ZrHf$_{2}$SiO$_{8}$ (space group I$\bar{4}$m2, No. 119) / B3LYP / computed VBM–CBM gap 6.2 eV
cubic ZrBaO$_{3}$ (space group Pm$\bar{3}$m, No. 221) / DFT (PBE) / hole conductivity effective mass (directional harmonic mean) 1.230 m0 / Hill-averaged shear modulus G$_{H}$ 94.38 GPa / VRH Young's modulus 233.7 GPa / C$_{11}$ 289.7 GPa / C$_{12}$ 78.28 GPa [observed: shear modulus = 97.2 GPa (polycrystal, 96% dense, 298 K), Young's modulus = 240.5 GPa (polycrystal, 96% dense, 298 K)]
Nb$_{2}$Ni$_{2}$Mg$_{2}$O$_{9}$ (space group P$\bar{3}$c1, No. 165) / DFT (r2SCAN) / net magnetization 0.0 Bohr magnetons per atom
Sn$_{3}$GeTe$_{4}$ (space group R3m, No. 160), ε$_{biax}$ = +2.4% in the (10$\bar{1}$0) plane / DFT (PBE) / computed VBM–CBM gap 0.0 eV
Zn$_{2}$HgCdTe$_{4}$ (space group Cm, No. 8), uniaxially strained by +3% along [010] / DFT (PBE) / V/N 33 Å³ per atom
CoTi$_{3}$Si$_{8}$ (space group Pm$\bar{3}$m, No. 221) / DFT-LDA / mean density of states in a window of roughly ±0.4 eV centred on E$_{F}$ 0.650 states/eV per atom
AlGa$_{2}$InAs$_{4}$ (space group Pm, No. 6) / DFT (PBEsol) / electron band mass 0.04 m0
InAg (space group C2/m, No. 12) / DFT-LDA / min. optical phonon freq. at Γ (imag. as negative) 70.67 1/cm
AlGaNP (space group P3m1, No. 156), +1.6% biaxial (0001) strain at constant perpendicular cell length / SevenNet-l3i5 (machine-learned potential) / min. optical phonon freq. at Γ (imag. as negative) 58.35 1/cm
PbGeO$_{3}$ (space group R32, No. 155) / r2SCAN+rVV10 / electron band mass 0.42 m0
MoW (space group Cmmm, No. 65), ε$_{biax}$ = -2% in the (010) plane / DFT (r2SCAN) / V/N 15 Å³ per atom
TiZrPb$_{2}$O$_{6}$ (space group P4/mmm, No. 123) / DFT (PBEsol) / lattice parameter a 4.052 Å / lattice constant c 8.020 Å / mass density 8.189 g/cc / mean nearest-neighbour (NN) spacing 2.138 Å
SbO2 (space group Fm-3m) / WC (remark: doubtful: it includes the strain energy of another functional's geometry) / energy difference ΔE with respect to the C2/c phase 358.9 meV per atom
ZrHfO$_{4}$ (space group P$\bar{4}$m2, No. 115), ε$_{biax}$ = +4.5% in the (001) plane / revPBE / elastic strain energy 70.21 meV per atom / half-trace of the in-plane stress tensor (compression negative) 20.12 GPa
GaInCu$_{2}$O$_{4}$ (space group P2/m, No. 10) / DFT (PBEsol) / Debye characteristic temperature from elastic data 395.8 K
ZnCdMgO$_{3}$ (space group P2$_{1}$, No. 4), ε$_{biax}$ = -3% in the (001) plane / MACE-MPA-0+D3(BJ) (machine-learned potential) / V/N 13 Å³ per atom
MoLiCs$_{2}$F$_{6}$ (space group Fm$\bar{3}$m, No. 225) / DFT (PBEsol) / V/N 16 Å³ per atom
Sr2SiCO6 (space group R32), +1% biaxial strain in the (0001) plane / DFT (PBE) / elastic strain energy 0.955 meV per atom / half-trace of the in-plane stress tensor (compression negative) 1.031 GPa
2H-SiC (space group P63mc), -1.2% biaxial strain in the (10-10) plane / AM05 (remark: without LO-TO splitting) / highest-frequency Γ mode without LO–TO splitting 858 1/cm [observed: unstrained SiC (3-layer polytype, F-43m): highest zone-centre phonon = 795 cm⁻¹ (Raman)]
Pd (space group I4/mmm, No. 139) / GFN1-xTB (tight binding) / energy relative to fcc 18.45 meV per atom
ScGa2Al3N6 (space group Cm) / DFT (PBEsol) / V/N 11 Å³ per atom
TiNbSi$_{4}$ (space group C2/m, No. 12) / MACE-MPA-0 (machine-learned potential) / E$_{form}$ -0.5 eV/atom
HgC$_{2}$Se$_{2}$ (space group Pc, No. 7) / PET-OMAD-S (machine-learned potential) (remark: without LO-TO splitting) / highest-frequency Γ mode without LO–TO splitting 1505 1/cm
Te (space group P3$_{1}$21, No. 152) / DFT (r2SCAN) / V/N 36 Å³ per atom [observed: volume = 33.94 Å³/atom (diffraction)]
Si3Ge2Sn (space group P3m1) / PW91 / mean density of states in a window of roughly ±0.2 eV centred on E$_{F}$ 0.084 states/eV per atom
Mg$_{2}$TeS (space group Cm, No. 8) / DFT (r2SCAN) / computed smallest valence-to-conduction band gap at the same k-point 3.202 eV
Sn$_{2}$AgPt (space group P$\bar{3}$m1, No. 164) / PET-OMat-S (machine-learned potential) / Hill-averaged shear modulus G$_{H}$ 19.16 GPa / VRH Young's modulus 52.51 GPa / C$_{11}$ 78.71 GPa / C$_{12}$ 51.17 GPa / C$_{13}$ 62.31 GPa / C$_{33}$ 119.9 GPa
C, 2D sheet, +1.2% equibiaxial in-plane strain / hybrid DFT (HSE06) (remark: doubtful) / work function 4.4 eV
Sn2HfTiO6 (space group I4mm) / DFT (r2SCAN) / mass density 6.786 g/cc / mean nearest-neighbour (NN) spacing 1.993 Å / lattice parameter a 5.523 Å / lattice constant c 8.980 Å / avg. NN distance at the Sn site (4 neighbors) 2.373 Å
NiCo$_{5}$Fe$_{6}$ (space group Pmmm, No. 47) / DFT-LDA (remark: doubtful: it includes the strain energy of another functional's geometry) / E$_{form}$ 0.1 eV/atom
Re$_{4}$Y$_{2}$SiGeC$_{2}$ (space group Amm2, No. 38) / DFT (PBEsol) / E$_{form}$ -0.4 eV/atom
RuOsAs$_{4}$ (space group P2/m, No. 10) / DFT (PBEsol) / computed smallest valence-to-conduction band gap at the same k-point 0.737 eV